trigonal WMoN2 (tungsten molybdenum nitride) (space group P3m1)
functional: PET-OMat-S (machine-learned potential)
elastic constant C44: 42.22 GPa
ν (Hill average): 0.393
longitudinal wave speed c_L in a polycrystal: 5.832 km/s
transverse wave speed c_T in a polycrystalline solid: 2.449 km/s
elastic Debye temperature θ_D: 361.6 K

SnSi3 (space group P-4m2)
functional: GFN1-xTB (tight binding)
elastic constant C44: 38.20 GPa

NiRu (space group P4/mmm)
functional: MACE-MPA-0 (machine-learned potential)
elastic constant C44: 159.8 GPa
ν (Hill average): 0.307
longitudinal wave speed c_L in a polycrystal: 6.152 km/s
transverse wave speed c_T in a polycrystalline solid: 3.243 km/s
elastic Debye temperature θ_D: 465.7 K

hexagonal Ag-Cu-In compound Ag3Cu2In (space group P-6m2)
functional: PET-OMat-S (machine-learned potential)
elastic constant C44: 32.25 GPa

rhombohedral AgInAsI (space group R3m)
functional: SevenNet-l3i5 (machine-learned potential)
elastic constant C44: 8.22 GPa

tetragonal RuCo2PtSi8 (ruthenium cobalt platinum silicide) (space group P4/mmm)
functional: MACE-MPA-0 (machine-learned potential)
elastic constant C44: 59.66 GPa
ν (Hill average): 0.402
longitudinal wave speed c_L in a polycrystal: 5.835 km/s
transverse wave speed c_T in a polycrystalline solid: 2.362 km/s
elastic Debye temperature θ_D: 328.6 K

tetragonal Pb3GeSe4 (space group P4/mmm)
functional: SevenNet-0 (machine-learned potential)
elastic constant C44: 11.91 GPa
ν (Hill average): 0.276
longitudinal wave speed c_L in a polycrystal: 3.185 km/s
transverse wave speed c_T in a polycrystalline solid: 1.772 km/s
elastic Debye temperature θ_D: 192.2 K

rhombohedral Nb-Mo-Co compound Nb3Mo3Co7 (space group R3m)
functional: MACE-MPA-0 (machine-learned potential)
elastic constant C44: 71.26 GPa

rock-salt NbC (space group Fm-3m)
functional: PBE
elastic constant C44: 168.0 GPa
ν (Hill average): 0.226
longitudinal wave speed c_L in a polycrystal: 8.604 km/s
transverse wave speed c_T in a polycrystalline solid: 5.120 km/s
elastic Debye temperature θ_D: 752.2 K
observed: C44 = 150 GPa (rock salt, single crystal), Poisson's ratio = 0.22 (experiment of Brown et al. 1966), Debye temperature = 742 K (from elastic constants, per gram-atom basis, average or preferred value)

cubic bismuth trifluoride (space group Pm-3m)
functional: r²SCAN
elastic constant C44: 6.30 GPa
ν (Hill average): 0.353

trigonal Co-Pd compound Co5Pd (space group P-3m1)
functional: MACE-MPA-0 (machine-learned potential)
elastic constant C44: 60.96 GPa
ν (Hill average): 0.316
longitudinal wave speed c_L in a polycrystal: 5.581 km/s
transverse wave speed c_T in a polycrystalline solid: 2.896 km/s
elastic Debye temperature θ_D: 423.8 K

InGaP2 (space group P3m1)
functional: PET-OMat-S (machine-learned potential)
elastic constant C44: 31.74 GPa
ν (Hill average): 0.261
Vickers hardness (empirical model): 5.633 GPa
longitudinal wave speed c_L in a polycrystal: 5.161 km/s
transverse wave speed c_T in a polycrystalline solid: 2.936 km/s
elastic Debye temperature θ_D: 338.5 K

rhombohedral MgZnGe2O6 (space group R3)
functional: SevenNet-0 (machine-learned potential)
elastic constant C44: 43.14 GPa
ν (Hill average): 0.323
longitudinal wave speed c_L in a polycrystal: 6.843 km/s
transverse wave speed c_T in a polycrystalline solid: 3.501 km/s
elastic Debye temperature θ_D: 538.1 K

rhombohedral Fe-Co-Ni compound FeCoNi2 (space group R-3m)
functional: EAM (force field)
elastic constant C44: 54.09 GPa
ν (Hill average): 0.327
longitudinal wave speed c_L in a polycrystal: 5.295 km/s
transverse wave speed c_T in a polycrystalline solid: 2.687 km/s
elastic Debye temperature θ_D: 401.8 K

GaBP2 (space group P3m1)
functional: SevenNet-0 (machine-learned potential)
elastic constant C44: 38.94 GPa

hexagonal Sc2YAlO6 (scandium yttrium aluminum oxide) (space group P-6m2)
functional: SevenNet-l3i5+D3(BJ) (machine-learned potential)
elastic constant C44: 66.76 GPa
ν (Hill average): 0.356
longitudinal wave speed c_L in a polycrystal: 7.626 km/s
transverse wave speed c_T in a polycrystalline solid: 3.607 km/s
elastic Debye temperature θ_D: 522.6 K